Simulation summary

| Compound | Symmetry | Case | Theory | Remark | Result | measured |
|---|---|---|---|---|---|---|
| In6N3PAs2 | Cm | O substituting for N (site 2 of 3), 1 in 9 | r2SCAN meta-GGA | - | cell parameter a 14.58 angstrom; length of lattice vector b 3.900 angstrom; lattice parameter c 9.290 angstrom; ⟨d<sub>NN</sub>⟩ (dopant site, 4-fold coordination) 2.497 angstrom; per-atom volume change ΔV/V<sub>0</sub> 1.492 % | - |
| BiSb<sub>2</sub>Te<sub>4</sub> | R-3m, No. 166 | - | r²SCAN+D3(BJ) | - | cell parameter a 4.479 angstrom; lattice parameter c 39.64 angstrom | - |
| SrMg<sub>2</sub>Zn<sub>2</sub>Ge<sub>2</sub> | R-3m, No. 166 | Ge-site In (In<sub>Ge</sub>), 1 in every 8 substituted | DFT (PBEsol) | - | cell parameter a 4.440 angstrom; lattice parameter c 25.14 angstrom; ⟨d<sub>NN</sub>⟩ (dopant site, 10-fold coordination) 2.996 angstrom; per-atom volume change ΔV/V<sub>0</sub> 1.305 % | - |
| Li<sub>2</sub>PdBr<sub>6</sub> | P-31m, No. 162 | - | r²SCAN+D3(BJ) | - | cell parameter a 6.481 angstrom; lattice parameter c 6.260 angstrom | - |
| InGa<sub>3</sub>P<sub>4</sub> | Amm2, No. 38 | In-site Cd (Cd<sub>In</sub>), 1 in every 4 substituted | r2SCAN meta-GGA | - | cell parameter a 3.907 angstrom; length of lattice vector b 7.876 angstrom; lattice parameter c 11.20 angstrom; ⟨d<sub>NN</sub>⟩ (dopant site, 4-fold coordination) 2.493 angstrom; per-atom volume change ΔV/V<sub>0</sub> -0.275 % | - |
| Hg<sub>2</sub>Zn<sub>3</sub>Se<sub>5</sub> | Cm, No. 8 | Zn-site Ga (Ga<sub>Zn</sub>) (site 1 of 3), 1 in every 9 substituted | r2SCAN meta-GGA | - | cell parameter a 7.183 angstrom; length of lattice vector b 4.147 angstrom; lattice parameter c 17.36 angstrom; per-atom volume change ΔV/V<sub>0</sub> 1.202 % | - |
| Co<sub>3</sub>Si | P6<sub>3</sub>/mmc, No. 194 | Si-site Li (Li<sub>Si</sub>), with 16.7% lithium | r2SCAN meta-GGA | doubtful: the cells may be in different spin or electronic states, so their differences needn't come from the stated change | cell parameter a 4.927 angstrom; lattice parameter c 4.045 angstrom; ⟨d<sub>NN</sub>⟩ (dopant site, 12-fold coordination) 2.461 angstrom; per-atom volume change ΔV/V<sub>0</sub> 4.961 % | - |
| ScAg<sub>3</sub>Zn<sub>2</sub> | P6<sub>3</sub>/mmc, No. 194 | Sc-site W (W<sub>Sc</sub>), 1 in every 6 substituted | r2SCAN meta-GGA | - | cell parameter a 4.487 angstrom; lattice parameter c 11.67 angstrom; ⟨d<sub>NN</sub>⟩ (dopant site, 14-fold coordination) 2.928 angstrom; per-atom volume change ΔV/V<sub>0</sub> -1.338 % | - |
| SmNi₂B₂C | I4/mmm, #139 | - | DFT (PBEsol) | - | cell parameter a 3.596 angstrom; lattice parameter c 10.06 angstrom; density 7.699 g/cm³; nearest-neighbor distance averaged over all atoms 1.857 angstrom; shortest interatomic distance 1.486 angstrom | a = 3.623 Å (298 K) |
| Ca<sub>2</sub>PtSi | R3m, No. 160 | Pt-site Al (Al<sub>Pt</sub>), 1 in every 7 substituted | r2SCAN meta-GGA | - | cell parameter a 4.180 angstrom; lattice parameter c 22.80 angstrom; ⟨d<sub>NN</sub>⟩ (dopant site, 3-fold coordination) 2.444 angstrom; per-atom volume change ΔV/V<sub>0</sub> 0.175 % | - |
| MnRh<sub>2</sub>Al<sub>3</sub> | P4/mmm, No. 123 | - | DFT (PBEsol) | - | cell parameter a 2.935 angstrom; lattice parameter c 8.964 angstrom; density 7.347 g/cm³; nearest-neighbor distance averaged over all atoms 2.550 angstrom; shortest interatomic distance 2.541 angstrom | - |
| LaGe<sub>3</sub> | R-3m, No. 166 | Ge-site Si (Si<sub>Ge</sub>) (12-fold site), with 11.1% silicon | r2SCAN meta-GGA | doubtful: the k-mesh, or the interpolation on it, may be too coarse | cell parameter a 6.427 angstrom; lattice parameter c 21.86 angstrom | - |
| L21 TaCo<sub>2</sub>Al | - | - | DFT (PBEsol) | - | cell parameter a 5.889 angstrom | a = 5.931 Å (powder, X-ray diffraction) |
| monoclinic AlNbO<sub>4</sub> | - | O-site Se (Se<sub>O</sub>) (site 1 of 4), 1 in every 32 substituted | HSE06 hybrid DFT | - | cell parameter a 12.52 angstrom; length of lattice vector b 3.747 angstrom; lattice parameter c 6.484 angstrom; ⟨d<sub>NN</sub>⟩ (dopant site, 2-fold coordination) 2.277 angstrom; per-atom volume change ΔV/V<sub>0</sub> 3.120 % | - |
| Sc3CF3 | R-3 | - | r²SCAN+D3(BJ) | - | cell parameter a 5.698 angstrom; lattice parameter c 19.55 angstrom; density 3.695 g/cm³; nearest-neighbor distance averaged over all atoms 2.179 angstrom; mean spacing of neighbouring layers 6.519 angstrom | - |
| Ti<sub>3</sub>Mn<sub>2</sub> | P4/mmm, No. 123 | Mn-site Cd (Cd<sub>Mn</sub>) (site 1 of 2), 1 in every 16 substituted | DFT (PBEsol) | - | cell parameter a 2.980 angstrom; lattice parameter c 15.47 angstrom; ⟨d<sub>NN</sub>⟩ (dopant site, 8-fold coordination) 2.690 angstrom; per-atom volume change ΔV/V<sub>0</sub> 1.695 % | - |
| Y<sub>8</sub>C<sub>3</sub>N | R-3m, No. 166 | Y-site Hf (Hf<sub>Y</sub>) (next to 2 C and 1 N), with 3.12% hafnium | r2SCAN meta-GGA | - | cell parameter a 7.157 angstrom; lattice parameter c 18.09 angstrom; ⟨d<sub>NN</sub>⟩ (dopant site, 3-fold coordination) 2.208 angstrom; per-atom volume change ΔV/V<sub>0</sub> -1.034 % | - |
| Ga<sub>7</sub>P<sub>6</sub>As | Cm, No. 8 | P-site Ge (Ge<sub>P</sub>) (site 4 of 6), 1 in every 12 substituted | r2SCAN meta-GGA | - | cell parameter a 12.91 angstrom; length of lattice vector b 3.860 angstrom; lattice parameter c 11.74 angstrom; ⟨d<sub>NN</sub>⟩ (dopant site, 4-fold coordination) 2.420 angstrom; per-atom volume change ΔV/V<sub>0</sub> 0.949 % | - |
| Hf<sub>4</sub>ZnInN<sub>2</sub> | P-6m2, No. 187 | Zn-site Al (Al<sub>Zn</sub>), 1 in every 4 substituted | r2SCAN meta-GGA | - | cell parameter a 3.229 angstrom; lattice parameter c 14.30 angstrom; ⟨d<sub>NN</sub>⟩ (dopant site, 12-fold coordination) 3.067 angstrom; per-atom volume change ΔV/V<sub>0</sub> 0.205 % | - |
| HfZr2S2Se4 | Cm | - | r²SCAN+D3(BJ) | - | cell parameter a 13.80 angstrom; length of lattice vector b 3.734 angstrom; lattice parameter c 8.884 angstrom; density 5.574 g/cm³; nearest-neighbor distance averaged over all atoms 2.606 angstrom; conventional unit-cell parameter β 105.3 deg | - |
| Pt<sub>3</sub>Au<sub>2</sub>Cu<sub>4</sub> | C2/m, No. 12 | - | r2SCAN meta-GGA | - | cell parameter a 8.296 angstrom; length of lattice vector b 3.928 angstrom; lattice parameter c 8.081 angstrom; density 16.05 g/cm³; nearest-neighbor distance averaged over all atoms 2.637 angstrom; conventional unit-cell parameter β 104.3 deg | - |
| BaMgPt<sub>2</sub>Al | I-4m2, No. 119 | Pt-site Pd (Pd<sub>Pt</sub>), 1 in every 10 substituted | r2SCAN meta-GGA | - | cell parameter a 4.319 angstrom; lattice parameter c 11.69 angstrom; ⟨d<sub>NN</sub>⟩ (dopant site, 5-fold coordination) 2.699 angstrom; per-atom volume change ΔV/V<sub>0</sub> 0.279 % | - |
| Pd<sub>2</sub>B | Pnnm, No. 58 | Pd-site Zn (Zn<sub>Pd</sub>), 1 in every 16 substituted | r2SCAN meta-GGA | - | cell parameter a 4.591 angstrom; length of lattice vector b 5.254 angstrom; lattice parameter c 3.165 angstrom; ⟨d<sub>NN</sub>⟩ (dopant site, 3-fold coordination) 2.273 angstrom; per-atom volume change ΔV/V<sub>0</sub> 0.259 % | - |
| CaPd<sub>6</sub>As<sub>4</sub> | P-6m2, No. 187 | As-site Zn (Zn<sub>As</sub>) (9-fold site), 1 in every 12 substituted | r2SCAN meta-GGA | - | cell parameter a 7.417 angstrom; lattice parameter c 3.874 angstrom; ⟨d<sub>NN</sub>⟩ (dopant site, 9-fold coordination) 2.649 angstrom; per-atom volume change ΔV/V<sub>0</sub> -0.789 % | - |